[r2SCAN+rVV10] Mg₂Al₄Ti₂SO₁₁ (P1), middle pair (remark: doubtful: the cells may differ in a second way, such as a distortion that only some of them made, so their differences needn't come from the stated change): calculated widest band gap in the vicinity of the Fermi level = 3.143 eV, calculated occupied-unoccupied gap = 3.143 eV
[hybrid DFT (HSE06)] Ag₃SI (R3): calculated widest band gap in the vicinity of the Fermi level = 1.528 eV, calculated occupied-unoccupied gap = 1.528 eV; vs lab value: Ag3SI (β, Pm-3m): optical gap 1.11 eV (298 K, annealed, photoacoustic spectroscopy)
[DFT (r2SCAN)] Na₂HgSe₂ (I4/mmm): calculated widest band gap in the vicinity of the Fermi level = 1.421 eV, calculated occupied-unoccupied gap = 1.421 eV
[RS-DDH] Cs₂SnSb₂ (C2/c): calculated widest band gap in the vicinity of the Fermi level = 1.472 eV, calculated occupied-unoccupied gap = 1.472 eV
[GW (G0W0 from HSE06)] ScGa₂Al₃N₆ (P3m1), neutral N monovacancy (site 2 of 6), 36-atom cell: calculated widest band gap in the vicinity of the Fermi level = 1.622 eV, calculated occupied-unoccupied gap = 1.426 eV
[hybrid DFT (HSE06)] Sr₂SnO₄ (Pbam): calculated widest band gap in the vicinity of the Fermi level = 4.166 eV, calculated occupied-unoccupied gap = 4.166 eV; vs lab value: Sr2SnO4 (Cmce): optical gap 4.6 eV (roughly, at an unstated temperature, by optical absorption)
[hybrid DFT (HSE06)] high-pressure clinoenstatite (MgSiO3) (C2/c), Sb substituting for Si, 1 in 12: calculated widest band gap in the vicinity of the Fermi level = 2.557 eV, calculated occupied-unoccupied gap = 1.886 eV, net spin magnetization integrated over the cell = 1 μB, largest atomic spin magnetic moment = 0.360 μB; vs lab value: undoped MgSiO3 (enstatite, Pbca): band gap 8.8 eV (300 K, normal-incidence specular reflectance)
[hybrid DFT (HSE06)] 4H-Ge, substitutional Br dopant (site 2 of 2), 1 in 32 (remark: doubtful: the cell, or its vacuum, may be too small for this result): calculated widest band gap in the vicinity of the Fermi level = 0.583 eV
[hybrid DFT (HSE06)] BiIn3Se6 (P21/m): calculated widest band gap in the vicinity of the Fermi level = 1.792 eV, calculated occupied-unoccupied gap = 1.792 eV
[HISS] In₂Al₂PSb₃ (Pm): calculated widest band gap in the vicinity of the Fermi level = 0.483 eV, calculated occupied-unoccupied gap = 0.483 eV
[DFT (PBEsol)] PbCd₃SSe₃ (Pmm2), neutral Pb-on-S antisite defect, 32-atom cell: calculated widest band gap in the vicinity of the Fermi level = 0.606 eV, calculated occupied-unoccupied gap = 0.606 eV
[PBEsol0] tetragonal LiYF₄, neutral Li-on-Y antisite defect, 24-atom cell (remark: doubtful: the cell, or its vacuum, may be too small for this result): calculated widest band gap in the vicinity of the Fermi level = 6.453 eV, calculated occupied-unoccupied gap = 3.457 eV; vs lab value: undoped LiYF4 (scheelite, I41/a): band gap 10.0 eV
[DFT (LDA)] Mg₂SnSiN₄ (P2₁): calculated widest band gap in the vicinity of the Fermi level = 2.495 eV, calculated occupied-unoccupied gap = 2.495 eV
[B1WC] LiAg₂SbS₄ (I-4), neutral S monovacancy, 32-atom cell: calculated widest band gap in the vicinity of the Fermi level = 1.748 eV, calculated occupied-unoccupied gap = 1.748 eV
[DFT (r2SCAN)] wurtz-kesterite Ag₂ZnSiS₄, Ge-for-Si substitution, 1 in 4: calculated widest band gap in the vicinity of the Fermi level = 2.041 eV, calculated occupied-unoccupied gap = 2.041 eV; vs lab value: undoped Ag2ZnSiS4 (Pc): optical gap 3.28 eV (at an unstated temperature, by diffuse reflectance spectroscopy)
[BLYP] Pb₄Sn₃S₂Te₅ (P1), Li-for-Sn substitution (next to 3 S and 3 Te), 1 in 6: calculated widest band gap in the vicinity of the Fermi level = 0.412 eV, calculated occupied-unoccupied gap = 0.000 eV
[hybrid DFT (HSE06)] Rb₃MgH₅ (I4/mcm): calculated widest band gap in the vicinity of the Fermi level = 4.045 eV, calculated occupied-unoccupied gap = 4.045 eV
[hybrid DFT (HSE06)] BaVAsO₆ (P312): calculated widest band gap in the vicinity of the Fermi level = 2.928 eV, calculated occupied-unoccupied gap = 2.928 eV
[r2SCANh] Mg₃Pb₄S₃Se₄ (Cm): calculated widest band gap in the vicinity of the Fermi level = 0.979 eV, calculated occupied-unoccupied gap = 0.979 eV
[B1WC] K₂TlGaF₆ (R-3), Cl-for-F substitution, 1 in 18: calculated widest band gap in the vicinity of the Fermi level = 5.986 eV, calculated occupied-unoccupied gap = 5.986 eV
[hybrid DFT (HSE06)] Na₃Ca₃AlAs₄ (P6₃mc), P-for-As substitution (4-fold site), 1 in 16: calculated widest band gap in the vicinity of the Fermi level = 1.654 eV, calculated occupied-unoccupied gap = 1.654 eV
[evGW@r2SCAN] K₂AuSb (Cmcm), Ge-for-Sb substitution, 1 in 8 (remark: doubtful): calculated widest band gap in the vicinity of the Fermi level = 0.925 eV
[hybrid DFT (HSE06)] Ca2SnS4 (Pbam), neutral S-on-Sn antisite, 28-atom cell: calculated widest band gap in the vicinity of the Fermi level = 1.819 eV, calculated occupied-unoccupied gap = 1.819 eV; vs lab value: undoped Ca2SnS4 (orthorhombic): band gap 2.32 eV
[hybrid DFT (HSE06)] Na₂SVO₄F₃ (P-1), neutral vanadium-on-S antisite defect, 44-atom cell (remark: doubtful): calculated widest band gap in the vicinity of the Fermi level = 1.223 eV